Calculated properties

- thortveitite-type manganese pyrovanadate, -0.8% biaxial strain parallel to (001): HSE06 hybrid DFT computed VBM–CBM gap 2.6 eV [observed: unstrained Mn2V2O7 (beta, monoclinic thortveitite-like, C2/m): band gap 1.75 eV (powder, UV-vis diffuse reflectance)]
- molybdenum trioxide (P6_3, #173): DFT (PBEsol) computed VBM–CBM gap 2.1 eV [observed: MoO3 (Pnma): band gap 2.9 eV (crystalline)]
- orpiment (arsenic trisulfide) (P2_1/c, #14), (010) plane strained biaxially by +2%, remaining dimensions unchanged: HSE06+D3(BJ) computed VBM–CBM gap 2.9 eV [observed: unstrained As2S3 (monoclinic, P21/c): band gap 2.5 eV]
- C4S6 (P2_1/c, #14): HSE06+D3(BJ) computed VBM–CBM gap 2.3 eV
- Ni4Fe3V2 (C2/m, #12): r2SCAN meta-GGA (remark: doubtful) computed VBM–CBM gap 0.0 eV
- hafnium silicate (Cmmm, #65), +2.4% biaxial strain parallel to (010): DD-RSH-CAM computed VBM–CBM gap 4.7 eV [observed: unstrained HfSiO4 (amorphous): band gap 6.0 eV]
- Sn6AuCu3 (R-3m, #166): r²SCAN+SOC computed VBM–CBM gap 0.0 eV
- Hf3TiAu6 (Amm2): DFT (PBEsol) computed VBM–CBM gap 0.0 eV
- SnPd5P (P4/mmm, #123): r2SCAN meta-GGA computed VBM–CBM gap 0.0 eV
- P (R-3m): HSE06+D3(BJ) computed VBM–CBM gap 0.0 eV [observed: P (orthorhombic black phosphorus (A17), Cmce): band gap 0.35 eV]
- SnCrMn2S6 (R3, #146): HISS computed VBM–CBM gap 0.0 eV
- MgSiO3 post-perovskite (Cmcm), +2.4% uniaxial strain along [100]: DD-RSH-CAM computed VBM–CBM gap 8.6 eV [observed: unstrained MgSiO3 (enstatite, Pbca): band gap 8.8 eV (300 K, normal-incidence specular reflectance)]
- Sr2MgH6 (P-3m1): DD-PBE0 computed VBM–CBM gap 4.1 eV
- GaCo2La (P6_3/mmc, #194), at the lattice parameters of LaPd2Ga: PBEsol+DMFT computed VBM–CBM gap 0.0 eV
- Bi2Sb2STe5 (P2/m, #10), (001) plane strained biaxially by +1.5%, remaining dimensions unchanged: HSE06+D3 computed VBM–CBM gap 0.5 eV
- InTlNa2Br4 (Imma, #74): DFT (PBEsol) computed VBM–CBM gap 2.3 eV
- Y4PdAl3 (Pmm2): LAK computed VBM–CBM gap 0.0 eV
- Ag3POS3 (Cm): r2SCAN meta-GGA computed VBM–CBM gap 1.1 eV
- C8H20Cl4Se2Sn (P2_1/c, #14), at 1 GPa: DFT-LDA computed VBM–CBM gap 2.5 eV
- SnAlZnSc (Pmmm, #47): r2SCAN meta-GGA computed VBM–CBM gap 0.0 eV
- CoCuAs (F-43m): LDA+SOC computed VBM–CBM gap 0.0 eV
- NbNaI5Cl (P1, #1): evGW0@r²SCAN computed VBM–CBM gap 1.8 eV
- VSc2AsO8 (Amm2, #38), +0.75% biaxial strain parallel to (001): DFT (PBEsol) computed VBM–CBM gap 3.1 eV
- rock-salt calcium oxide (Fm-3m, #225), -2.4% biaxial strain parallel to (110): HSE12 computed VBM–CBM gap 5.7 eV [observed: unstrained CaO (Fm-3m): band gap 7.0 eV]